Simulation summary

* Ca$_2$TeF$_2$ (I4/mmm, no. 139), bismuth replacing tellurium ($\mathrm{Bi_{Te}}$), 1 in 5: HSE06 hybrid DFT calculated widest gap near the Fermi level 1.576 eV, calculated gap between filled and empty levels 0.000 eV
* ZnC$_4$H$_4$O$_4$ (C2, no. 5): HSE06 hybrid DFT calculated widest gap near the Fermi level 6.973 eV, calculated gap between filled and empty levels 6.973 eV
* Ag$_3$AsO$_4$ (silver arsenate) (R3c, no. 161), sodium replacing silver ($\mathrm{Na_{Ag}}$), 1 in 12: HSE06 hybrid DFT calculated widest gap near the Fermi level 1.592 eV, calculated gap between filled and empty levels 1.592 eV [lab value: undoped Ag3AsO4 (P-43n): band gap 1.6 eV (powder)]
* alpha-SrSiO3 (C2/c), Br substituting for O (site 4 of 5), 1 in 18: GGA-PBEsol calculated widest gap near the Fermi level 2.882 eV, calculated gap between filled and empty levels 0.636 eV
* Ga$_3$PAs$_2$ (C222$_1$, no. 20), neutral phosphorus-on-arsenic antisite defect ($\mathrm{P_{As}}$) (site 2 of 2), 24-atom cell: HISS calculated widest gap near the Fermi level 2.245 eV, calculated gap between filled and empty levels 2.245 eV
* Li2TlAlSe4 (I-4): r²SCAN0 calculated widest gap near the Fermi level 3.348 eV, calculated gap between filled and empty levels 3.348 eV
* Al$_2$GaN$_3$ (P4/nmm, no. 129), phosphorus replacing nitrogen ($\mathrm{P_{N}}$) (next to 5 Al and 1 Ga), 1 in 24: DFT-LDA calculated widest gap near the Fermi level 1.070 eV, calculated gap between filled and empty levels 1.070 eV [lab value: Al2GaN3 (alloy, P63mc): band gap 4.87 eV (film, optical transmittance and reflectance)]
* UNa$_4$O$_5$ (I4/m, no. 87): HSE06 hybrid DFT calculated widest gap near the Fermi level 4.143 eV, calculated gap between filled and empty levels 4.143 eV
* Rb2GeAs2 (Ibam), neutral Rb interstitial, 30-atom cell: HSE06 hybrid DFT calculated widest gap near the Fermi level 1.388 eV, calculated gap between filled and empty levels 0.000 eV
* Mo$_2$S$_2$SeTe (R3m, no. 160): HSE06 hybrid DFT calculated widest gap near the Fermi level 0.859 eV, calculated gap between filled and empty levels 0.859 eV
* chalcopyrite copper aluminum disulfide, antimony replacing sulfur ($\mathrm{Sb_{S}}$), 1 in 16: HSE06 hybrid DFT calculated widest gap near the Fermi level 1.385 eV, calculated gap between filled and empty levels 0.000 eV, net spin moment of the cell 1 μB, largest spin moment on one atom 0.381 μB [lab value: undoped CuAlS2 (chalcopyrite, I-42d): band gap 3.5 eV (direct)]
* orthorhombic zinc germanium nitride: r²SCAN+D3(BJ) calculated widest gap near the Fermi level 2.357 eV, calculated gap between filled and empty levels 2.357 eV [lab value: band gap 3.3 eV (orthorhombic)]